Calculated properties

Calculations on CrB-type ScSi(101) surface with DFT (r2SCAN) yield a specific surface energy of 1.32 J/m².
With DFT (r2SCAN), we obtain for the (102) surface of Ca3Al2O6 (I4/mmm) a specific surface energy of 1.28 J/m².
With an optimally tuned hybrid (PBE-based, with a spin-orbit correction), we obtain for Ag1 B1 Hg2 S4 (I-4) a min. direct gap minus Eg (optimally tuned hybrid DFT) of 0.00 eV.
With hybrid DFT (HSE06), we obtain for the magnesium mercury tin phosphide MgHgSn₂P₄ (I-4) a calculated direct gap Eg^dir of 1.29 eV.
With hybrid DFT (HSE06), we obtain for the silver mercury gallium telluride AgHg₂GaTe₄ (I-42m) an atomic volume of 33.1 Å3/atom.
Calculations on the (11-1) surface of scandium indium nitride ScIn₃N₄ (Cm) with DFT (r2SCAN) yield a specific surface energy of 1.48 J/m².
With Boltzmann equation in r²SCAN, we obtain for the magnesium zinc selenide Mg₃ZnSe₄ (Pmn2₁) (temperature: 300) a κl,avg (300 K, phonon BTE, r2SCAN) of 12.24 W/m-K, a lattice thermal conductivity along the least conductive direction at 300 K (BTE, r2SCAN) of 12.14 W/m-K, a lattice thermal conductivity anisotropy ratio κ_max/κ_min at 300 K (BTE, r2SCAN) of 1.02, a mean phonon Γ/ω (r2SCAN, 300 K) of 0.8 % and a ratio of coherence conductivity κc to total lattice thermal conductivity κL at 300 K (BTE with the r2SCAN functional) of 1.00 %.
With DFT (r2SCAN), we obtain for SmZnAsO (P4/nmm) a K0 of 81 GPa.
Experimentally, CsLaZnTe3 (Cmcm) has a volume of 37.97 Å³/atom (153 K, diffraction). Calculations on the cesium lanthanum zinc telluride CsLaZnTe₃ (Cmcm) with DFT (r2SCAN) yield an atomic volume of 39.8 Å3/atom.
Calculations on the scandium zirconium telluride ScZr₂Te₄ (C2/m) with r²SCAN+rVV10 yield a crystallographic density Dx of 6.37 g/cm^3, an E_compound − E_competing phases of 6 meV atom⁻¹, a crystal binding energy relative to isolated atoms of 4.94 eV/atom and a N(EF) of 0.46 per eV per atom.
With r²SCAN+rVV10, we obtain for Mg2ZnTe3 (Imm2) an atomic volume of 31.6 Å3/atom.
Calculations on SrRh2P2 (I4/mmm) with DFT (r2SCAN) yield an atomic volume of 18.4 Å3/atom.
With DFT (r2SCAN), we obtain for intermetallic Sc₂Zn₃ (Cmcm) an atomic volume of 17.9 Å3/atom.
Calculations on KTbO2 (P63/mmc) with r²SCAN+rVV10 yield a maximum M2 (longitudinal acoustic mode) of 0.94 10⁻¹⁵ s³/kg, a largest Brillouin scattering figure of merit n⁷p²/ρv of 45.1 10⁻⁹ m² s/kg, a pressure coefficient of the mean refractive index of 2.46 10⁻³ per GPa and a max. stress optical coefficient (SOC) of 2.73 per TPa.
With DFT (r2SCAN), we obtain for Nb3Si2 (P4/mbm) a frequency increase Δω of the highest Raman mode on a linear contraction of 1% of 22.7 1/cm.
With r²SCAN, for the best-conducting or the mean polarisation, we obtain for intermetallic TiTa (P2₁/m) (remark: above a zero of ε1 at 2.67 eV that is too damped to count) a lowest plasmon energy ħω_p (highest-conductivity or averaged polarization) of 19.97 eV.